{"compound": "alpha-gallium oxide", "system": "+0.5% biaxial strain in the (0001) plane", "measured": "unstrained Ga2O3 (C2/m): volume = 10.44 Å³/atom (273 K, diffraction)", "method": "PBE", "V/N [A^3/atom]": 10.2}
{"compound": "CdZn2S2Te", "space_group": "Imm2", "method": "PBE", "V/N [A^3/atom]": 24.9}
{"compound": "ZnS", "space_group": "P3m1", "system": "-1% biaxial strain in the (0001) plane", "method": "Stillinger-Weber (force field)", "E(ε) − E(0) [meV/atom]": 1.447, "mean in-plane stress (negative in compression) [GPa]": -1.240}
{"compound": "HfTiNbN3", "space_group": "Imm2", "method": "PBE", "density of states within about 0.2 eV of the Fermi energy [states/eV per atom]": 0.353}
{"compound": "PtFe", "space_group": "R-3m", "system": "-3% biaxial strain in the (0001) plane", "method": "WC", "remark": "not the ground state; doubtful: it includes the strain energy of another functional's geometry", "E(ε) − E(0) [meV/atom]": 47.55}
{"compound": "fcc niobium dihydride", "method": "PET-OMat-S (machine-learned potential)", "longitudinal wave velocity of the polycrystalline aggregate [km/s]": 6.671, "speed of sound (shear waves, polycrystal) [km/s]": 3.366, "Debye temperature from elastic constants [K]": 561.8}
{"compound": "nitratine (sodium nitrate)", "space_group": "R-3c", "measured": "refractive index = 1.5 (nitratine, at 589 nm, mean refractive index), size of the birefringence = 0.25 (at 589 nm)", "method": "LDA", "one-third of the trace of the high-frequency dielectric tensor": 2.262, "polarization-averaged long-wavelength refractive index": 1.504, "optical birefringence (extraordinary minus ordinary)": -0.227}
{"compound": "CaCdAsI", "space_group": "Pmm2", "system": "+3% uniaxial strain along [001], other dimensions held", "method": "HSE06@PBE", "theoretical minimum vertical band gap [eV]": 2.001}
{"compound": "CoNi2Al", "space_group": "R-3m", "method": "LDA", "net spin moment [Bohr magnetons per atom]": 0.50}
{"compound": "ordered Ta0.75Nb0.25Ru", "space_group": "Pmmm", "system": "at 6 GPa", "method": "PBEsol", "V/N [A^3/atom]": 15.2}
{"compound": "WMoS2Se2", "space_group": "P-6m2", "system": "+2% biaxial strain in the (0001) plane", "measured": "WMoS2Se2 (alloy, P63/mmc): optical gap = 1.74 eV (nanostructure, UV-Vis absorbance)", "method": "GFN1-xTB (tight binding)", "remark": "doubtful: it relaxed to a cell whose proportions differ from the given one's by over 8%", "theoretical E_gap [eV]": 0.25}
{"compound": "CoAl3", "space_group": "Pm-3m", "system": "-1.2% uniaxial strain along [111]", "method": "LDA", "density of states within about 0.2 eV of the Fermi energy [states/eV per atom]": 0.377, "E(ε) − E(0) [meV/atom]": 1.197, "tension-positive uniaxial stress [GPa]": -2.474}
{"compound": "ZnTe", "space_group": "F-43m", "system": "+1% biaxial strain in the (110) plane", "measured": "unstrained ZnTe (F-43m): volume = 28.22 Å³/atom (diffraction)", "method": "WC", "V/N [A^3/atom]": 29.1}
{"compound": "Ti4CN3", "space_group": "Pm-3m", "system": "at 5 GPa", "method": "PBEsol", "lowest optical phonon frequency at Γ (imaginary shown as negative) [cm-1]": 284.6}
{"compound": "Ga2Al2N3As", "space_group": "Cm", "system": "-0.75% uniaxial strain along [001]", "method": "r²SCAN", "density of states within about 0.2 eV of the Fermi energy [states/eV per atom]": 0.040}
{"compound": "β-silicon nitride", "space_group": "P6_3/m", "system": "at 6 GPa", "measured": "Si3N4 (γ, spinel, Fd-3m) at ambient pressure: band gap = 5.05 eV (direct)", "method": "PBE", "theoretical minimum vertical band gap [eV]": 4.540}